Computed values

As measured, ZrZn2 (Fd-3m) has a Debye temperature of 327 K (cubic Laves, MgCu2 type, calorimetric, low-temperature heat capacity). Calculations on C15 ZrZn2 (Fd-3m) with vdW-DF3-opt2 yield a longitudinal wave velocity vl of 5.08 km/s, a speed of sound (shear) of 2.85 km/s and a Debye temperature θD of 371 K. Calculations on orthorhombic FeLuO3 with RPBE yield a ΔEf of -2.22 eV atom⁻¹. With B3LYP, we obtain for CInTi2 MAX phase (remark: the same as without the splitting, since it is a metal in B3LYP) a highest zone-center phonon frequency with LO-TO splitting of 615 cm⁻¹. When MgV2O6 (C2/m) is measured, the volume is 11.28 Å³/atom (diffraction). Calculations on brannerite-type MgV2O6 (C2/m) with SCAN yield a mean atomic volume of 11.0 A^3/atom. With optB88-vdW, we obtain for Sr2Si5N8 (Pmn21) a ΔEf of -1.34 eV atom⁻¹. In the lab, Ca2MgO7Si2 (P-421m) shows a static permittivity of 7.97 (along c, two-terminal capacitance at 1 MHz). With DFT-r2SCAN, we obtain for akermanite Ca2MgO7Si2 a static εr of 10.6. Calculations on AlB2-type ErSi2 with vdW-DF3-opt2 yield a mean atomic volume of 18.4 A^3/atom. As measured, B2Hf (P6/mmm) has a = 3.142, c = 3.476 Å (hexagonal). Calculations on AlB2-type B2Hf with B3LYP yield a lattice constant a of 3.144 Å and a c-axis lattice parameter of 3.530 Å. When Ag2GeS3 (Cmc21) is measured, the smallest direct gap is 2.13 eV (powder, UV-vis diffuse reflectance). Calculations on Ag2GeS3 (Cmc21, orthorhombic) with PBE0 yield a computed minimum vertical gap between the valence and conduction bands of 2.52 eV. With vdW-DF3-opt2, we obtain for CsTbCdSe3 (Cmcm) a ΔEf of -1.39 eV atom⁻¹. Experimentally, MoSe2 (P63/mmc) has a refractive index of 4.22 and a size of the birefringence of 1.44 (layered, uniaxial, at 1550 nm, optically negative, spectroscopic ellipsometry). With DFT-HSE06, we obtain for 2H-MoSe2 (remark: of the electrons alone, at long wavelengths) an optical index n of 3.25 and a Δn of 1.66. Measurements on S3Ti (P21/m) find a highest zone-centre phonon of 562 cm⁻¹ (298 K, Ag mode, Raman). With PET-OMat, harmonic, on a structure that the potential relaxed and DFT didn't, we obtain for S3Ti (P21/m, monoclinic) (remark: without LO-TO splitting) a highest-frequency Γ mode without LO–TO splitting of 545 cm⁻¹. As measured, Na2B8O13 (P21/c) has a formation enthalpy of -5902.8 kJ/mol (298 K). With DFT-r2SCAN, we obtain for Na2B8O13 (P21/c) a ΔEf of -2.56 eV atom⁻¹. When FeKO2 (Pbca) is measured, the ordered moment is 3.91 μB (for Fe, neutron powder diffraction). With AM05, we obtain for FeKO2 (Pbca, orthorhombic) a Fe spin moment of 3.10 μ_B. In experiments on BaEu2O5Zn (Pnma), the volume is 14.48 Å³/atom (diffraction). Calculations on BaEu2O5Zn (Pnma, orthorhombic) with HSEsol yield a mean atomic volume of 14.0 A^3/atom. With PBE+D3, we obtain for Ti2AlC MAX phase (P63/mmc) a ΔEf of -0.72 eV atom⁻¹.